Calculated properties

## (11-20)-oriented BiLiO3 surface (space group R-3c, no. 167), t_film = 5.4 Å
MACE-MPA-0 (machine-learned potential) results
E_surf: 0.79 J m-2

## BaSrF4 (space group R-3m), (11-20) surface, 8.6 Å film
WC results
calculated energy band gap: 5.79 eV

## Ba2ZrPbO6 (space group P4/mmm)
GGA-PBE results
remark: doubtful
hole effective mass (harmonic mean over directions): 1.999 m0

## InTl3S4 (space group I422, no. 97)
PET-OMat-S (machine-learned potential) results
remark: doubtful: the cell and its end members may not have kept one structure
ΔE_mix vs. I4/mcm TlS and I4/mcm InS: 98.33 meV per atom

## Sn2HfS5Se (space group Cm, no. 8)
rev-vdW-DF2 results
effective mass of electrons: 0.83 m0

## WCs4SeO6 (space group P3, no. 143), neutral cesium vacancy (site 1 of 4), periodic cell with 36 atoms
DFT-LDA results
remark: doubtful
mean outward relaxation of the nearest neighbours around the defect: 0.332 angstrom
maximum host-atom displacement: 0.379 angstrom

## orthorhombic GeS (space group Pnma, no. 62), 2D slab, 2 monolayers
DFT-LDA results
effective mass of electrons: 0.37 m0

## IrBa2O4 (space group I4/mmm, no. 139), neutral oxygen vacancy (next to 2 Ir), periodic cell with 35 atoms
r²SCAN results
electronic DOS in a window of about ±0.4 eV centered on the Fermi energy: 0.486 states/eV per atom

## 1T-SnS2
PBE+D3(BJ) results
a-axis length: 3.667 angstrom
c: 5.799 angstrom
measured: a = 3.64, c = 5.87 Å (trigonal)

## Al5GaNP2As3 (space group Cm), neutral P-on-As antisite (site 2 of 3), 36-atom cell, from the pure elements
r²SCAN results
defect formation energy: -0.27 eV

## Bi2O2S (space group I4/mmm), neutral S vacancy, 25-atom cell
GGA-PBEsol results
mean outward relaxation of the nearest neighbours around the defect: 0.015 angstrom
maximum host-atom displacement: 0.060 angstrom

## ordered Ta0.5Nb0.5Ru3 (space group P4/mmm, no. 123), palladium replacing ruthenium (next to 8 Ru and 4 Ta), 1/24 substitution
r²SCAN results
substitution energy E_sub: -0.39 eV

## Ga2AsSb (space group Pmm2), neutral Sb-on-As antisite (site 2 of 2), 24-atom cell, from the pure elements
PET-OMat-S (machine-learned potential) results
defect formation energy: 0.40 eV

## Ba2TiNbO6 (space group P4/mmm), neutral H interstitial, 30-atom cell
r²SCAN results
maximum host-atom displacement: 0.144 angstrom

## Ti2SnBa3O9 (space group Cmm2, no. 35), neutral oxygen vacancy (next to 1 Sn and 1 Ti), relative to the pure elements, supercell of 30 atoms
r2SCAN+D3(BJ)-ATM results
defect formation energy: 4.58 eV

## NiCo2IrSi4 (space group Pm, no. 6), copper replacing cobalt (site 1 of 2), 1/8 substitution
r²SCAN results
electronic DOS in a window of about ±0.4 eV centered on the Fermi energy: 0.279 states/eV per atom

## zinc-blende Si0.5Ge0.5, tin replacing germanium, 1/16 substitution
HSE06@PBE results
calculated largest Eg near the Fermi energy: 1.131 eV
calculated gap between the highest occupied and lowest unoccupied levels: 1.131 eV
measured: Si0.5Ge0.5 (alloy, amorphous): optical gap = 1.45 eV (film, hydrogenated a-Si,Ge:H, about 50 at.% Ge, glow discharge, Tauc plot)

## WNbGeSi3 (space group Pm, no. 6), neutral niobium vacancy (next to 2 Ge and 8 Si), relative to the pure elements, supercell of 24 atoms
PET-OMat-S (machine-learned potential) results
defect formation energy: 3.76 eV

## TaGaCd2P4 (space group Pmm2, no. 25), germanium replacing gallium, 1/4 substitution
r2SCAN+rVV10 results
calculated gap between the highest occupied and lowest unoccupied levels: 0.000 eV

## (110)-oriented zinc-blende AlP surface, t_film = 17.4 Å
PW91 results
calculated smallest direct gap: 1.545 eV
measured: bulk AlP (zincblende, F-43m): smallest direct gap = 3.63 eV (at zone centre, extrapolated to 0 K)

## HfVS4 (space group C2/m), sheet, 2 layers
r2SCAN+D3(BJ) results
net spin moment: 0.17 Bohr magnetons per atom

## Sc5Si3 (space group P63/mcm, no. 193), titanium replacing scandium (8-fold site), dopant: Ti, 5%
revPBE results
remark: doubtful: the average over energy may be far from the value at the Fermi level itself, and can even change the other way
electronic DOS in a window of about ±0.4 eV centered on the Fermi energy: 0.742 states/eV per atom

## ordered In0.5Al0.5P0.5As0.5 (space group Cc, no. 9), neutral arsenic vacancy, relative to the pure elements, supercell of 32 atoms
AM05 results
remark: doubtful: it includes the strain energy of another functional's geometry
defect formation energy: 3.09 eV

## AlInCu, thin film exposing the (110) face, thickness ≈ 9 Å, Tl substituted for the outermost In
r2SCAN+D3(BJ) results
remark: doubtful
electronic DOS in a window of about ±0.2 eV centered on the Fermi energy: 0.450 states/eV per atom

## Ge2Si2N4SO (space group Cm, no. 8)
PBEsol+D3 results
remark: doubtful: it includes the strain energy of another functional's geometry
formation enthalpy: -1.07 eV atom⁻¹

## rock-salt BaS (space group Fm-3m), neutral Ba interstitial, 32-atom cell
B3LYP results
calculated gap between the highest occupied and lowest unoccupied levels: 0.000 eV
net magnetic moment of the simulation cell (spin only): 2 μ_B
largest on-site spin moment: 0.050 μ_B

## PtGe2 (space group Pnnm, no. 58)
rSCAN results
electronic DOS in a window of about ±0.2 eV centered on the Fermi energy: 0.332 states/eV per atom

## ordered W0.5Mo0.5S1.75Se0.25 (space group P3m1, no. 156), vanadium replacing molybdenum (next to 3 S and 3 Se), dopant: V, 16.7%
PBE+D3(BJ) results
a-axis length: 3.167 angstrom
c: 24.20 angstrom
average distance from the dopant site to its 6 nearest neighbors: 2.403 angstrom
relative change in volume per atom: -0.597 %

## Bi3Sb3Se5S4, sheet
LAK results
remark: doubtful: it includes the strain energy of another functional's geometry
mixing energy relative to isostructural BiSbS3 and BiSbSe3 sheets: -1.329 meV per atom

## chalcopyrite MgSiP2 (space group I-42d, no. 122)
r²SCAN results
V/N: 20.9 A^3/atom
measured: volume = 20.65 Å³/atom (diffraction)

## Sn2HfSe6 (space group C2/m, no. 12), 2D slab, 1-layer slab
MACE-MPA-0 (machine-learned potential) results
remark: doubtful: it includes the strain energy of another functional's geometry
formation enthalpy: -0.65 eV atom⁻¹

## WTaS2Se2 (space group Pm, no. 6), 2D slab, 1-layer slab
GGA-PBEsol results
remark: doubtful
WF: 5.52 eV